First-principles data

Sc6Se5 (C2/m, #12) by r²SCAN → volume 21 Å³ per atom
Ga2GeSe (I-42d, #122) by r²SCAN → volume 24 Å³ per atom
PdSc2O4 (I4/mmm, #139) by r²SCAN → volume 11 Å³ per atom
CsCl-type MnHg by revTPSS → volume 17 Å³ per atom [experiment: volume = 18.21 Å³/atom (diffraction)]
Sb3Te2S (P-3m1, #164) by vdW-DF-cx → volume 29 Å³ per atom
CaBi2O6 (P-31m) by r²SCAN+rVV10 → volume 15 Å³ per atom
Bi2ZnF8 (C2/m, #12) by HSE → volume 15 Å³ per atom
SnTaS2 (P6_3/mmc, #194) by r²SCAN+rVV10 → volume 21 Å³ per atom [experiment: volume = 20.49 Å³/atom (diffraction)]
Ca2Sn3O8 (C2/m) by HSE → volume 14 Å³ per atom
ZnMoN2 (P63/mmc) by r²SCAN → volume 10 Å³ per atom
beta-Ge3N4 (P6_3/m, #176) by r²SCAN → volume 12 Å³ per atom
LiCu2Si (Fm-3m, #225) by r²SCAN → volume 12 Å³ per atom [experiment: volume = 12.04 Å³/atom (diffraction)]
AgBiOS (P4/nmm, #129) by r²SCAN+rVV10 → volume 18 Å³ per atom
CoAsS (P2_13, #198) by r²SCAN+rVV10 → volume 14 Å³ per atom [experiment: CoAsS (Pca21): volume = 14.51 Å³/atom (diffraction)]
La4Rh2Br3 (P-3m1) by r²SCAN+D4 → volume 30 Å³ per atom
TiWCu (P4/nmm, #129) by GGA-PBEsol → volume 14 Å³ per atom
Y3C2 (P-3m1, #164) by vdW-DF-cx → volume 20 Å³ per atom
CaHg3 (P6_3/mmc, #194) by r²SCAN+rVV10 → volume 24 Å³ per atom
CaCoN (P4_2/mmc, #131) by r²SCAN → volume 15 Å³ per atom
MgCdSe2 (Pna2_1, #33) by r²SCAN → volume 27 Å³ per atom
CuHg2BSe4 (I-42m, #121) by r²SCAN+rVV10 → volume 22 Å³ per atom
Fe3Pd (Fm-3m, #225) by r²SCAN → volume 13 Å³ per atom [experiment: Fe3Pd (Pm-3m): volume = 13.91 Å³/atom (diffraction)]
Ca2IrO4 (P-62m) by r²SCAN → volume 12 Å³ per atom [experiment: volume = 11.70 Å³/atom (diffraction)]
AgCd2AlTe4 (I-42m, #121) by r²SCAN+rVV10 → volume 32 Å³ per atom